Computed values

According to HSE06, Ag2AsO4Y in P2/m, #10 (at the lattice parameters of Na2YAsO4) (remark: doubtful) has a computed smallest direct gap of 1.558 eV.
At the evGW@r2SCAN level, AgO7S2Ta in Cmcm, #63 shows a computed smallest direct gap of 5.360 eV and a median energy of optical excitations of 11.57 eV.
At the HSE06+D3 level, C3H3BrN2O3 in P21/m, #11 (biaxially strained by -1% in the (001) plane) shows a computed smallest direct gap of 4.271 eV, an elastic strain energy of 0.418 meV per atom and an average in-plane normal stress (+ tensile, − compressive) of -0.160 GPa.
At the MN15 level, post-perovskite GeMgO3 in Cmcm, #63 shows a computed smallest direct gap of 7.133 eV. When GeMgO3 (Pbca) is measured, the optical gap is 5.68 eV (polycrystal, 295 K, diffuse reflectance).
According to HSE06, B3 BeTe (under uniaxial strain of -1.2% in the [110] direction) has a computed smallest direct gap of 4.318 eV, a m_h* (harmonic average over directions) of 0.283 m₀, an elastic strain energy of 1.139 meV per atom and a uniaxial stress σ (positive in tension) of -1.375 GPa. Experiment gives unstrained BeTe (zinc blende, F-43m) a smallest direct gap of 4.1 eV (300 K, optical reflection).
According to BLYP, Ba2BiO9ScSn2 in Cmmm, #65 has a computed smallest direct gap of 2.396 eV.
At the HSE06+D3(BJ) level, C10H2I2O2S2 in P21/c, #14 (under 6 GPa pressure) shows a computed smallest direct gap of 0.799 eV and a m_h* (harmonic average over directions) of 1.040 m₀.
At the HSE06+D3(BJ) level, C20H8Cl4N2 in P21/c, #14 shows a computed smallest direct gap of 0.997 eV.
According to HSE06@PBE, zinc-blende AlAs in F-43m (-2% biaxial strain in the (001) plane) has a computed smallest direct gap of 2.868 eV. Experiment gives unstrained AlAs (zincblende, F-43m) a smallest direct gap of 3.03 eV (300 K, excitonic gap, photoluminescence).
According to r²SCAN, Ge3Sn2S2Te3 in R3m has a computed smallest direct gap of 0.637 eV.
According to DD-PBE0, C10H6F2N4 in P-1, #2 has a computed smallest direct gap of 3.898 eV.
At the RS-DDH level, Fr2TiH6 in P-3m1 (on the lattice of Fr2HfH6) shows a computed smallest direct gap of 3.847 eV.